Computed values

compound, symmetry, functional, dimensionless e-ph coupling constant, experiment
Cu₂La, "P6/mmm, #191", linear response in PBEsol, 0.41, -
CuTi₂N, "P6₃/mmc, #194", linear response in r2SCAN, 0.37, -
PtNa₂H₅, "P4/mmm, #123", linear response in r2SCAN, 0.23, -
SnInIr, "F4̄3m, #216", linear response in PBEsol, 0.56, -
Al₄Ca₄Si₄H₃, "P3m1, #156", linear response in PBEsol, 0.48, -
SnMgY, "I4/mmm, #139", linear response in r2SCAN, 0.20, -
Pd2AgCd, I4/mmm, linear response in PBEsol, 0.09, -
Rh₃YB₂, "P6/mmm, #191", linear response in PBEsol, 0.63, -
ThLa₃, "P4/mmm, #123", linear response in PBEsol, 1.84, -
YAlSn, Cmcm, linear response in r2SCAN, 0.35, -
Ru₃TaB, "Pm3̄m, #221", linear response in PBEsol, 0.20, -
Mo2CuBe3, P63/mmc, linear response in PBEsol, 0.20, -
L12 Al₃Hf, "Pm3̄m, #221", linear response in PBEsol, 0.36, -
A15 PbNb₃, -, linear response in PBEsol, 2.52, -
CaLaAl2Si2, P-6m2, linear response in PBEsol, 0.75, -
ReMo₄P₅, "P6̄m2, #187", linear response in r2SCAN, 0.41, -
Ag₂Sr₃O₄Cl₂, "I4/mmm, #139", linear response in PBEsol, 0.23, -
Hf₄CN₃, "Pm3̄m, #221", linear response in PBEsol, 0.55, -
Li2AuIn, F-43m, linear response in PBEsol, 0.44, -
ordered Li₂BeGe₀.₅Si₀.₅, "P6̄m2, #187", linear response in PBEsol, 0.23, -
PtCuBe2, Fm-3m, linear response in PBEsol, 0.50, -
Co₂CeB₂C, "I4/mmm, #139", linear response in PBEsol, 0.24, -
ThLaB₂N₂, "Amm2, #38", linear response in PBEsol, 0.25, -
Tl₂LaCa, "Fm3̄m, #225", linear response in PBEsol, 0.71, -
AuBa₂, "R3̄m, #166", linear response in PBEsol, 0.34, -
PtLaSi, "I4₁md, #109", linear response in PBEsol, 0.84, "electron–phonon coupling constant = 0.54 (polycrystal, by McMillan's formula, McMillan formula from Tc and Debye temperature)"
SrCaRh4, F-43m, linear response in r2SCAN, 2.15, -
ScTiN2, I41/amd, linear response in PBEsol, 0.51, -
Tl₂Pd₃Ba, "P6mm, #183", linear response in PBEsol, 0.22, -
Pb₂InLi₂, "I4/mmm, #139", linear response in PBEsol, 0.84, -
RbBa2O, Cmme, linear response in PBEsol, 0.15, -
A15 Nb₃Si, -, linear response in PBEsol, 1.47, -